{"compound": "GaAlSe3", "space_group": "R-3, no. 148", "method": "MACE-MPA-0 (machine-learned potential)", "second-order elastic constant C11 [GPa]": 82.02, "second-order elastic constant C12 [GPa]": 73.35, "second-order elastic constant C13 [GPa]": 19.77, "second-order elastic constant C33 [GPa]": 56.70, "second-order elastic constant C44 [GPa]": -12.74}
{"compound": "In2AlN3", "space_group": "P-3m1, no. 164", "method": "GLLB-SC", "direction-averaged hole mass mh (harmonic mean) [m_e]": 0.686}
{"compound": "NaCoF4", "space_group": "Cmmm, no. 65", "system": "-1.5% (001) biaxial strain, out-of-plane dimension fixed", "method": "DFT (PBEsol)", "net magnetization [μ_B/atom]": 0.67}
{"compound": "Ga3P2As", "space_group": "Imm2, no. 44", "method": "DFT (PBEsol)", "unit-cell edge length a [angstrom]": 3.896, "unit-cell edge length b [angstrom]": 11.69, "length of lattice vector c [angstrom]": 5.508, "calculated density [g/cc]": 4.584, "nearest-neighbor distance averaged over all atoms [angstrom]": 2.367}
{"compound": "W4S2Se3Te3", "space_group": "P3m1, no. 156", "method": "r2SCAN+rVV10", "remark": "without LO-TO splitting", "top zone-centre optical mode [1/cm]": 403}
{"compound": "CrTiNbN3", "space_group": "P-3m1", "system": "P-3m1 order with 33% unlike pairs", "method": "PET-OMat-S (machine-learned potential)", "compression modulus [GPa]": 250}
{"compound": "Ti5SiN8", "space_group": "F-43m", "system": "-2% biaxial strain in the (001) plane", "method": "PET-MAD-S 1.6 (machine-learned potential)", "ΔE vs. the undeformed cell [meV per atom]": 11.31, "mean in-plane normal stress in the tension-positive convention [GPa]": -8.924}
{"compound": "Zr2MnCoSe2", "space_group": "R3m, no. 160", "system": "-3% (0001) biaxial strain, out-of-plane dimension fixed", "method": "MACE-MPA-0 (machine-learned potential)", "ΔE vs. the undeformed cell [meV per atom]": 38.29, "mean in-plane normal stress in the tension-positive convention [GPa]": -13.09}
{"compound": "AgAl3", "space_group": "C2/m, no. 12", "system": "under biaxial strain of +1.6% in the (001) plane", "method": "DFT (PBEsol)", "unit-cell edge length a [angstrom]": 18.81, "unit-cell edge length b [angstrom]": 2.969, "length of lattice vector c [angstrom]": 4.780, "calculated density [g/cc]": 4.734, "nearest-neighbor distance averaged over all atoms [angstrom]": 2.754, "shortest Al–neighbor distance in the first coordination shell [angstrom]": 2.738}
{"compound": "mercury gallium sulfide", "space_group": "P-42m, no. 111", "method": "DFT (PBE)", "remark": "doubtful", "ε(0)": 12.5}
{"compound": "YVN2Br2", "space_group": "R3m, no. 160", "system": "P = 1 GPa", "method": "PBE+D3(BJ)", "atomic volume [Å³ per atom]": 17.5}
{"compound": "Cs2AgTaS4", "space_group": "Fddd, no. 70", "system": "+1% axial strain in the [001] direction", "method": "DFT (PBEsol)", "ΔE vs. the undeformed cell [meV per atom]": 0.111, "applied uniaxial stress (σ > 0 for tension) [GPa]": 0.179}
{"compound": "Ga5AlP4As2", "space_group": "P3m1, no. 156", "system": "+1.6% strain along the [11-20] axis, no transverse cell relaxation", "method": "HSE06@PBE", "calculated bandgap energy [eV]": 1.05}
{"compound": "MoCoSi", "space_group": "Amm2, no. 38", "method": "DFT (PBEsol)", "atomic volume [Å³ per atom]": 12.0}
{"compound": "SrSn2", "space_group": "P6/mmm, no. 191", "method": "DFT (PBEsol)", "remark": "without LO-TO splitting", "top zone-centre optical mode [1/cm]": 152}
{"compound": "fluorite-type tin(IV) oxide", "space_group": "Fm-3m, no. 225", "method": "DFT (PBE)", "atomic volume [Å³ per atom]": 11.2, "experiment": "SnO2 (P42/mnm): volume = 11.92 Å³/atom (diffraction)"}
{"compound": "MnBC", "space_group": "P-6m2, no. 187", "method": "DFT (PBE)", "atomic volume [Å³ per atom]": 8.2}
{"compound": "ScInN2", "space_group": "R-3m, no. 166", "system": "+3% strain along the [0001] axis, no transverse cell relaxation", "method": "DFT (PBE)", "electron band mass [m_e]": 0.20}
{"compound": "PbBi", "space_group": "P-6m2", "method": "LAK", "heat of formation [eV/atom]": 0.16}
{"compound": "CdZnSSe", "space_group": "Pmm2, no. 25", "method": "DFT (PBEsol)", "longest Zn–neighbour distance in the first coordination sphere [angstrom]": 2.443}
{"compound": "hexagonal La2O3", "space_group": "P-3m1", "system": "+4.5% shear strain between [1-100] and [11-20]", "method": "GW (G₀W₀@PBE)", "calculated smallest direct gap [eV]": 5.514, "experiment": "La2O3 (C-form, Ia-3): optical gap = 5.6 eV (film, onset of strong absorption, UV absorption edge)"}
{"compound": "Mg3Al", "space_group": "Pm-3m, no. 221", "method": "DFT (PBEsol)", "compression modulus [GPa]": 47}
{"compound": "TaVC2", "space_group": "P-6m2", "method": "DFT (PBE)", "remark": "doubtful", "average Fermi velocity [10⁵ m/s]": 3.512}
{"compound": "LuAlTa2O8", "space_group": "P2", "method": "DFT (r2SCAN)", "atomic volume [Å³ per atom]": 11.2}
{"compound": "Ba2ZrTiO6", "space_group": "Fm-3m, no. 225", "system": "-0.5% axial strain in the [111] direction", "method": "CHGNet 0.3.0 (machine-learned potential)", "atomic volume [Å³ per atom]": 14.2}
{"compound": "potassium hexafluoromolybdate(III)", "space_group": "Fm-3m, no. 225", "system": "P = 15 GPa", "method": "DFT (PBEsol)", "unit-cell edge length a [angstrom]": 8.368, "calculated density [g/cc]": 3.710, "nearest-neighbor distance averaged over all atoms [angstrom]": 2.191, "experiment": "K3MoF6 ((NH4)3FeF6 type, Fm-3m) at ambient pressure: a = 8.784 Å (single crystal, X-ray diffraction), density = 3.23 g/cm³"}
{"compound": "HgBe7Te8", "space_group": "Pm, no. 6", "method": "SevenNet-0 (machine-learned potential)", "polycrystalline shear modulus in the Voigt-Reuss-Hill approximation [GPa]": 16.03, "VRH Young's modulus [GPa]": 43.63, "VRH Poisson's ratio": 0.361, "isotropic aggregate VP [km s⁻¹]": 3.655, "isotropic aggregate VS [km s⁻¹]": 1.704, "Debye temperature from elastic constants [K]": 197.6}
{"compound": "HgMnSeTe", "space_group": "P3m1, no. 156", "method": "PW91+U", "remark": "without LO-TO splitting", "top zone-centre optical mode [1/cm]": 177}
{"compound": "Cd2SSe", "space_group": "R-3m, no. 166", "method": "DFT (PBE)", "atomic volume [Å³ per atom]": 22.6}
{"compound": "CoCuAl", "space_group": "P3m1, no. 156", "method": "MACE-MPA-0 (machine-learned potential)", "polycrystalline shear modulus in the Voigt-Reuss-Hill approximation [GPa]": 55.94, "VRH Young's modulus [GPa]": 147.7, "second-order elastic constant C11 [GPa]": 213.9, "second-order elastic constant C12 [GPa]": 94.45, "second-order elastic constant C13 [GPa]": 90.01, "second-order elastic constant C33 [GPa]": 259.8}
{"compound": "NaLiNb2Se6", "space_group": "R32, no. 155", "method": "MACE-MPA-0 (machine-learned potential)", "atomic volume [Å³ per atom]": 24.2}
{"compound": "FePtNi6", "space_group": "P4/mmm, no. 123", "system": "strained +2.25% in shear between [100] and [001]", "method": "DFT (PBEsol)", "net magnetization [μ_B/atom]": 0.86}